DFT results

Compound; Symmetry; System; measured; Method; Remark; Result
monoclinic Cd2 Mg3 O8 Zn3; #8; -; -; DFT-r2SCAN; -; electron effective mass 0.27 m₀
orthorhombic H1 Rh1 S2; #31; -; -; PBEsol+DMFT; -; "largest paramagnetic-state d-shell local moment at long times 0.030 μ_B; highest instantaneous on-site magnetic moment of the d electrons 1.172 μ_B"
monoclinic Ba2 Bi2 O7; #12; biaxial ε_∥ = -2.4%, (010) plane; -; DFT-r2SCAN; -; "unit-cell edge length a 7.164 Å; lattice parameter b 11.77 Å; c-axis length 5.709 Å; ρ 5.706 g/cm3; mean nearest-neighbour distance 2.112 Å; shortest Ba nearest-neighbour distance 2.574 Å"
orthorhombic Pd3 Pt3 Y2; #47; -; -; DFT-r2SCAN; -; D(E) averaged from about 0.2 eV below to about 0.2 eV above E_F 0.630 states/eV per atom
triclinic Pd1 S6 Ti2; #2; -; -; r²SCAN+D3(BJ); -; atomic volume 19 Å³ per atom
tetragonal CO2 (carbon dioxide); #136; at 0.5 gigapascals; CO2 (Pa-3) at ambient pressure: volume = 14.82 Å³/atom (150 K, diffraction); SCAN+rVV10; -; atomic volume 12 Å³ per atom
trigonal Cd2 Mg3 Se6 Zn1; #156; -; -; DFT-HSE06; -; atomic volume 27 Å³ per atom
Nb2AlC MAX phase; -; -; -; PBEsol+DMFT; -; "largest paramagnetic-state d-shell local moment at long times 0.060 μ_B; highest instantaneous on-site magnetic moment of the d electrons 1.696 μ_B; quasiparticle mass enhancement 1.081"
tetragonal Al1 In1 Ir4 Mn2; #123; -; -; TASK; -; magnetization M 1.1 Bohr magnetons per atom
L12 CrPt3; -; biaxial ε_∥ = +3%, (110) plane; -; CHGNet 0.3.0 (machine-learned potential); -; "E_strain 15.60 meV per atom; average in-plane normal stress (+ tensile, − compressive) 5.829 GPa"
rhombohedral Hg2 Mg3 S4 Se1; #160; same cell size and shape as Pb2Mg3S4Se; -; DFT-r2SCAN; -; directionally averaged hole effective mass (harmonic mean) 0.332 m₀
tetragonal Ag1 Cu1 P1 S4; #82; biaxial ε_∥ = +1.5%, (001) plane; -; DFT-r2SCAN; -; "unit-cell edge length a 6.009 Å; c-axis length 8.409 Å; ρ 3.616 g/cm3; mean nearest-neighbour distance 2.148 Å; shortest P nearest-neighbour distance 2.046 Å; longest center-to-vertex distance in the P coordination polyhedron 2.046 Å"
hcp magnesium metal; -; (0001) in-plane biaxial strain of +3%, no out-of-plane cell relaxation; unstrained Mg (hcp, P63/mmc): highest zone-centre phonon = 7.23 THz (290 K, Γ3+ mode, from force-constant fit to measured phonon data); DFT (LDA); without LO-TO splitting; highest optical phonon frequency at Γ 243 1/cm
orthorhombic Co3 Mn1 Pd1; #44; biaxial ε_∥ = -2.4%, (010) plane; -; DFT-HSE06; -; computed E_gap 0.0 eV
rhombohedral Ag2 Au1 In1 Sc4; #166; -; -; DFT-HSE06; -; E_f -0.5 eV per atom
monoclinic O6 Sc1 V2; #12; -; -; BEEF-vdW; -; magnetization M 0.1 Bohr magnetons per atom